Relaxed structures from a DFT study of Pb on Mg's site in MgO (Fm-3m)

They can include metastable forms, forms that only their symmetry keeps from distorting, and reference structures, such as a clean host or a free molecule. Many lattices were held, and may come from another functional.

A supercell with the defect (31 Mg, 32 O and 1 Pb atoms, charge +2), relaxed in r2SCAN:
64
Lattice="0 8.3859 0 -8.3859 0 0 0 0 8.3859" pbc="T T T"
O -6.25 0 0
Mg -4.193 0 0
O -2.136 0 0
Pb 0 0 0
O -4.193 2.091 0
O 0 2.136 0
Mg -6.225 2.161 0
Mg -2.162 2.161 0
O -6.296 4.193 0
Mg -4.193 4.193 0
O -2.091 4.193 0
Mg 0 4.193 0
Mg -6.225 6.224 0
Mg -2.162 6.224 0
O 0 6.25 0
O -4.193 6.296 0
O -4.193 0 2.091
O 0 0 2.136
O -6.304 2.083 2.082
Mg -4.193 2.108 2.108
O -2.083 2.083 2.083
Mg -6.278 4.193 2.108
O -4.193 4.193 2.091
Mg -2.108 4.193 2.108
O 0 4.193 2.091
O -6.304 6.303 2.083
Mg -4.193 6.278 2.108
O -2.083 6.304 2.083
Mg -6.225 0 2.161
Mg -2.162 0 2.161
Mg 0 2.161 2.161
Mg 0 6.224 2.162
O -6.296 0 4.193
Mg -4.193 0 4.193
O -2.091 0 4.193
Mg 0 0 4.193
Mg -6.278 2.108 4.193
O -4.193 2.092 4.193
Mg -2.108 2.108 4.193
O 0 2.091 4.193
O -6.295 4.193 4.193
Mg -4.193 4.193 4.193
O -2.092 4.193 4.193
Mg 0 4.193 4.193
Mg -6.278 6.278 4.193
O -4.193 6.295 4.193
Mg -2.108 6.278 4.193
O 0 6.295 4.193
Mg -6.225 0 6.225
Mg -2.162 0 6.225
O 0 0 6.25
Mg 0 2.161 6.225
Mg 0 6.224 6.225
O -4.193 0 6.295
O -6.304 2.083 6.303
Mg -4.193 2.108 6.278
O -2.083 2.083 6.303
Mg -6.278 4.193 6.278
O -4.193 4.193 6.294
Mg -2.108 4.193 6.278
O 0 4.193 6.295
O -6.304 6.303 6.303
Mg -4.193 6.278 6.278
O -2.083 6.304 6.303

A supercell with the defect (107 Mg, 108 O and 1 Pb atoms, charge +2), relaxed in r2SCAN:
216
Lattice="0 12.5789 0 -12.5789 0 0 0 0 12.5789" pbc="T T T"
O -10.437 0 0
Mg -8.325 0 0
O -6.29 0 0
Mg -4.255 0 0
O -2.143 0 0
Pb 0 0 0
O -8.379 2.094 0
Mg -6.289 2.11 0
O -4.201 2.094 0
O 0 2.142 0
Mg -10.408 2.171 0
Mg -2.172 2.171 0
O -10.485 4.2 0
Mg -8.368 4.211 0
O -6.289 4.195 0
Mg -4.211 4.211 0
O -2.094 4.2 0
Mg 0 4.255 0
Mg -10.469 6.289 0
O -8.384 6.29 0
Mg -6.289 6.29 0
O -4.195 6.289 0
Mg -2.11 6.289 0
O 0 6.289 0
Mg 0 8.324 0
O -10.485 8.378 0
Mg -8.368 8.368 0
O -6.289 8.384 0
Mg -4.211 8.368 0
O -2.094 8.378 0
Mg -10.408 10.407 0
Mg -2.172 10.407 0
O 0 10.436 0
O -8.379 10.485 0
Mg -6.29 10.469 0
O -4.2 10.485 0
O -8.379 0 2.094
Mg -6.29 0 2.11
O -4.201 0 2.094
O 0 0 2.142
O -10.497 2.082 2.082
Mg -8.369 2.107 2.107
O -6.289 2.096 2.096
Mg -4.21 2.107 2.107
O -2.082 2.082 2.082
Mg -10.472 4.21 2.107
O -8.389 4.19 2.094
Mg -6.289 4.199 2.103
O -4.19 4.19 2.094
Mg -2.107 4.21 2.107
O 0 4.2 2.094
O -10.483 6.29 2.096
Mg -8.38 6.29 2.102
O -6.289 6.29 2.096
Mg -4.199 6.29 2.102
O -2.096 6.289 2.096
Mg 0 6.29 2.11
Mg -10.472 8.369 2.107
O -8.389 8.389 2.094
Mg -6.289 8.38 2.102
O -4.19 8.389 2.094
Mg -2.107 8.369 2.107
O 0 8.378 2.094
O -10.497 10.497 2.082
Mg -8.369 10.472 2.107
O -6.29 10.483 2.096
Mg -4.21 10.472 2.107
O -2.082 10.497 2.082
Mg -10.408 0 2.171
Mg -2.172 0 2.171
Mg 0 2.171 2.171
Mg 0 10.408 2.171
O -10.485 0 4.2
Mg -8.368 0 4.211
O -6.29 0 4.195
Mg -4.211 0 4.211
O -2.094 0 4.2
Mg -10.472 2.107 4.21
O -8.389 2.094 4.19
Mg -6.289 2.103 4.199
O -4.19 2.094 4.19
Mg -2.107 2.107 4.211
O 0 2.094 4.2
O -10.485 4.19 4.19
Mg -8.381 4.198 4.198
O -6.289 4.192 4.192
Mg -4.198 4.198 4.198
O -2.094 4.19 4.19
Mg 0 4.211 4.211
Mg -10.476 6.29 4.199
O -8.387 6.29 4.192
Mg -6.289 6.29 4.197
O -4.192 6.29 4.192
Mg -2.102 6.29 4.199
O 0 6.29 4.195
O -10.485 8.389 4.19
Mg -8.381 8.382 4.197
O -6.29 8.387 4.192
Mg -4.198 8.381 4.198
O -2.094 8.389 4.19
Mg 0 8.368 4.211
Mg -10.472 10.472 4.21
O -8.389 10.485 4.19
Mg -6.29 10.477 4.199
O -4.19 10.485 4.19
Mg -2.107 10.472 4.21
O 0 10.485 4.2
Mg 0 0 4.255
Mg -10.469 0 6.289
O -8.384 0 6.289
Mg -6.29 0 6.289
O -4.195 0 6.289
Mg -2.11 0 6.289
O 0 0 6.289
O -10.483 2.096 6.29
Mg -8.38 2.103 6.29
O -6.289 2.096 6.29
Mg -4.199 2.102 6.29
O -2.096 2.096 6.29
Mg 0 2.11 6.29
Mg -10.476 4.199 6.29
O -8.387 4.192 6.29
Mg -6.289 4.197 6.29
O -4.192 4.192 6.29
Mg -2.102 4.199 6.29
O 0 4.195 6.29
O -10.483 6.29 6.289
Mg -8.382 6.29 6.289
O -6.289 6.29 6.289
Mg -4.197 6.289 6.289
O -2.096 6.289 6.289
Mg 0 6.289 6.289
Mg -10.476 8.38 6.289
O -8.387 8.387 6.289
Mg -6.29 8.382 6.289
O -4.192 8.387 6.289
Mg -2.102 8.38 6.289
O 0 8.384 6.289
O -10.483 10.483 6.289
Mg -8.38 10.477 6.289
O -6.29 10.483 6.289
Mg -4.199 10.477 6.289
O -2.096 10.483 6.289
Mg 0 10.469 6.289
Mg 0 0 8.324
O -10.485 0 8.379
Mg -8.368 0 8.368
O -6.29 0 8.384
Mg -4.211 0 8.368
O -2.094 0 8.378
Mg -10.472 2.107 8.369
O -8.389 2.094 8.389
Mg -6.289 2.102 8.38
O -4.19 2.094 8.389
Mg -2.107 2.107 8.369
O 0 2.094 8.379
O -10.485 4.19 8.389
Mg -8.381 4.198 8.381
O -6.289 4.192 8.387
Mg -4.198 4.198 8.381
O -2.094 4.19 8.389
Mg 0 4.211 8.368
Mg -10.476 6.289 8.38
O -8.387 6.289 8.387
Mg -6.289 6.289 8.382
O -4.192 6.289 8.387
Mg -2.102 6.289 8.38
O 0 6.289 8.384
O -10.485 8.389 8.389
Mg -8.381 8.381 8.381
O -6.29 8.387 8.387
Mg -4.198 8.381 8.381
O -2.094 8.389 8.389
Mg 0 8.368 8.368
Mg -10.472 10.472 8.369
O -8.389 10.485 8.389
Mg -6.29 10.476 8.38
O -4.19 10.485 8.389
Mg -2.107 10.472 8.368
O 0 10.485 8.378
Mg -10.408 0 10.407
Mg -2.172 0 10.407
O 0 0 10.436
Mg 0 2.171 10.408
Mg 0 10.407 10.407
O -8.379 0 10.485
Mg -6.29 0 10.469
O -4.201 0 10.485
O -10.497 2.082 10.497
Mg -8.369 2.107 10.472
O -6.289 2.096 10.483
Mg -4.21 2.107 10.472
O -2.082 2.082 10.497
Mg -10.472 4.21 10.472
O -8.389 4.19 10.485
Mg -6.289 4.199 10.477
O -4.19 4.19 10.485
Mg -2.107 4.21 10.472
O 0 4.2 10.485
O -10.483 6.289 10.483
Mg -8.38 6.289 10.477
O -6.289 6.289 10.483
Mg -4.199 6.289 10.476
O -2.096 6.289 10.483
Mg 0 6.289 10.469
Mg -10.472 8.368 10.472
O -8.389 8.389 10.485
Mg -6.289 8.38 10.476
O -4.19 8.389 10.485
Mg -2.107 8.368 10.472
O 0 8.378 10.485
O -10.497 10.497 10.497
Mg -8.369 10.472 10.472
O -6.29 10.483 10.483
Mg -4.21 10.472 10.472
O -2.082 10.497 10.497

A supercell with the defect (31 Mg, 32 O and 1 Pb atoms, charge +2), relaxed in HSE06 with r2SCAN's correction to the forces for the k-mesh:
64
Lattice="0 8.3936 0 -8.3936 0 0 0 0 8.3936" pbc="T T T"
O -6.27 0 0
Mg -4.197 0 0
O -2.125 0.001 0
Pb 0 0 0
O -4.197 2.091 0
O -0.001 2.124 0
Mg -6.231 2.163 0
Mg -2.163 2.163 0
O -6.303 4.197 0
Mg -4.197 4.197 0
O -2.092 4.197 0
Mg 0 4.197 0
Mg -6.231 6.231 0
Mg -2.163 6.231 0
O -4.197 6.302 0
O 0 6.269 0
O -4.197 0 2.091
O 0 0.001 2.124
O -6.309 2.085 2.085
Mg -4.197 2.11 2.11
O -2.085 2.085 2.085
Mg -6.284 4.197 2.11
O -4.197 4.197 2.093
Mg -2.11 4.197 2.11
O 0 4.197 2.091
O -6.309 6.309 2.085
Mg -4.197 6.284 2.11
O -2.085 6.309 2.084
Mg -6.231 0 2.163
Mg -2.163 0 2.163
Mg 0 2.163 2.163
Mg 0 6.231 2.163
O -6.303 0 4.197
Mg -4.197 0 4.197
O -2.092 0 4.197
Mg 0 0 4.197
Mg -6.284 2.11 4.197
O -4.197 2.093 4.197
Mg -2.11 2.11 4.197
O 0 2.091 4.197
O -6.301 4.197 4.197
Mg -4.197 4.197 4.197
O -2.093 4.197 4.197
Mg 0 4.197 4.197
Mg -6.284 6.284 4.197
O -4.197 6.301 4.197
Mg -2.11 6.284 4.197
O 0 6.302 4.197
Mg -6.231 0 6.231
Mg -2.163 0 6.231
Mg 0 2.163 6.231
Mg 0 6.231 6.231
O -4.197 0 6.302
O -0.001 0 6.269
O -6.309 2.085 6.309
Mg -4.197 2.11 6.284
O -2.085 2.085 6.309
Mg -6.284 4.197 6.284
O -4.197 4.197 6.301
Mg -2.11 4.197 6.284
O 0 4.197 6.302
O -6.309 6.309 6.309
Mg -4.197 6.284 6.284
O -2.085 6.309 6.309

A supercell with the defect (31 Mg, 32 O and 1 Pb atoms, charge +2), relaxed in PBEsol with r2SCAN's correction to the forces for the k-mesh:
64
Lattice="0 8.4158 0 -8.4158 0 0 0 0 8.4158" pbc="T T T"
O -6.275 0.001 0
Mg -4.208 0 0
O -2.142 0 0
Pb 0 0 0
O -4.208 2.097 0
O 0 2.141 0
Mg -6.249 2.167 0
Mg -2.168 2.167 0
O -6.32 4.208 0
Mg -4.208 4.208 0
O -2.097 4.208 0
Mg 0 4.208 0
Mg -6.249 6.249 0
Mg -2.168 6.248 0
O -4.208 6.319 0
O -0.001 6.275 0
O -4.208 0 2.097
O -0.001 0 2.141
O -6.326 2.09 2.09
Mg -4.208 2.115 2.115
O -2.09 2.09 2.09
Mg -6.301 4.208 2.115
O -4.208 4.208 2.098
Mg -2.115 4.208 2.115
O 0 4.208 2.097
O -6.326 6.326 2.09
Mg -4.208 6.301 2.115
O -2.09 6.326 2.09
Mg -6.249 0 2.167
Mg -2.168 0 2.167
Mg 0 2.167 2.167
Mg 0 6.248 2.167
O -6.32 0 4.208
Mg -4.208 0 4.208
O -2.097 0 4.208
Mg 0 0 4.208
Mg -6.301 2.115 4.208
O -4.208 2.099 4.208
Mg -2.115 2.115 4.208
O 0 2.097 4.208
O -6.317 4.208 4.208
Mg -4.208 4.208 4.208
O -2.099 4.208 4.208
Mg 0 4.208 4.208
Mg -6.301 6.301 4.208
O -4.208 6.317 4.208
Mg -2.115 6.301 4.208
O 0 6.319 4.208
Mg -6.249 0 6.249
Mg -2.168 0 6.249
Mg 0 2.167 6.249
Mg 0 6.249 6.249
O -4.208 0 6.319
O 0 0.001 6.274
O -6.326 2.09 6.326
Mg -4.208 2.115 6.301
O -2.09 2.09 6.326
Mg -6.301 4.208 6.301
O -4.208 4.208 6.317
Mg -2.115 4.208 6.301
O 0 4.208 6.319
O -6.326 6.326 6.326
Mg -4.208 6.301 6.301
O -2.09 6.326 6.326
